crystal; symmetry; theory; remark; volume [Å³ per atom]; experiment
Ti3NbNi4; I4mm; DFT-PBEsol; -; 13.3; -
In2CdGeSe4; I-42m; hybrid DFT (HSE06); -; 27.5; -
ordered BeZn0.5Hg0.5S2; Pm; sX-LDA; -; 17.7; -
WTiSi2; Pmn21; DFT (r2SCAN); -; 14.4; -
YNiAl2; Cmcm; DFT (r2SCAN); -; 17.7; -
ordered Mg4AuCu2Al0.5Ga0.5; P2/m; hybrid DFT (HSE06); -; 17.0; -
NiRh3Ag2Cu6; I4mm; SevenNet-0 (machine-learned potential); -; 13.5; -
ordered CsUHf0.5Ti0.5Te5; P2/m; PET-OMat-S (machine-learned potential); -; 36.0; -
Ga2AlP2Sb; Cm; DFT-PBEsol; -; 22.7; -
La4AlSbSe2; P2/m; DFT (r2SCAN); -; 31.5; -
TaIrRhCo; P-1; SevenNet-l3i5 (machine-learned potential); -; 14.2; -
InSiTe3; P-31m; sX-LDA; -; 30.1; -
LaLuO3; C2/m; r2SCAN+D4; -; 14.6; -
C14 Laves phase Mg2Cu3Si; -; MACE-MPA-0 (machine-learned potential); -; 14.5; -
Ca2AuAsO6; C2/m; DFT-PBEsol; -; 12.3; -
NiAgIn2; Imm2; DFT (r2SCAN); -; 18.8; -
Cr3Pd7; C2/m; DFT-PBEsol; not the ground state; 14.1; -
CaMgTe2Mo2O12; P-4; rev-vdW-DF2; -; 13.7; -
spinel Ag2MoO4; -; hybrid DFT (HSE06); -; 14.8; volume = 14.45 Å³/atom (298 K, diffraction)
A15 Ti3Pt; -; r2SCAN+rVV10; -; 15.7; volume = 15.91 Å³/atom (diffraction)
ordered In0.75Ga0.25P0.25As0.75; Cm; DFT-PBEsol; -; 26.0; -
InSb-IV; Cmcm; DFT-PBEsol; -; 27.2; InSb (F-43m): volume = 34.12 Å³/atom (diffraction)
TaGe; F-43m; PET-OMat-S (machine-learned potential); -; 24.9; -
GaAlP2; P2/m; PET-MAD-S 1.6 (machine-learned potential); -; 20.8; -
YCr2CoC; P4/mmm; PET-OMat-S (machine-learned potential); -; 13.0; -
ordered CrGaSe0.5S2.5; Cm; r2SCAN+rVV10; -; 19.8; -
Mg3Au2In; Pmc21; DFT-PBEsol; -; 19.3; -
SrScAgSeTe2; Cmcm; DFT (r2SCAN); -; 27.5; -
Ag3AuSn4Sb4; P-43m; DFT (r2SCAN); -; 26.4; -
AuCuIn2Sn4; P2/m; PET-OMat-S (machine-learned potential); doubtful: it relaxed to a cell whose proportions differ from the given one's by over 8%; 25.9; -
Ag4Cu5; C2/m; PET-OMat-S (machine-learned potential); -; 14.5; -
AgCd2BSe4; I-4; DFT (r2SCAN); -; 23.9; -